wurtzite ZnO (P63mc)
functional: DFT-PBE
V/N: 12.4 Å³/atom
experiment: volume = 11.80 Å³/atom (diffraction)

Mo1 Si8 W3 (C2/m, No. 12), at 4 GPa
functional: SCAN
theoretical energy band gap: 0.00 eV

Ge1 Pt2 Si1 (Pmc2_1, No. 26), uniaxially strained by -0.8% along [100]
functional: WC
average DOS within approximately ±0.2 eV of the Fermi level: 0.235 states/eV per atom

Ge1 S4 Se4 Si1 Sn2 (C2, No. 5)
functional: DFT (r2SCAN)
V/N: 28.0 Å³/atom

CuAu-ordered Ga2AsP (P-4m2, No. 115), ε_biax = -4.5% in the (001) plane
functional: PBE0@PBE
theoretical energy band gap: 1.99 eV
experiment: unstrained Ga2AsP (alloy, F-43m): band gap = 2.0 eV (300 K)

IrCo (R-3m), +0.8% uniaxial strain along [11-20]
functional: DFT-PBE
remark: not the ground state
average DOS within approximately ±0.2 eV of the Fermi level: 1.427 states/eV per atom
avg. Fermi velocity vF: 3.823 10⁵ m/s
spin polarization ratio near the Fermi energy: -13.30 %
maximum site-projected spin moment: 1.530 μB
strain energy: 1.038 meV per atom
uniaxial stress σ (positive in tension): 3.293 GPa

Al2 O6 Pb1 Ti1 (I-42m, No. 121), at 10 GPa
functional: hybrid DFT (HSE06)
theoretical energy band gap: 1.60 eV

As1 Ga1 In1 P1 (P3m1, No. 156), ε_biax = -1.2% in the (0001) plane
functional: DFT (r2SCAN)
strain energy: 3.498 meV per atom
mean in-plane normal stress in the tension-positive convention: -1.873 GPa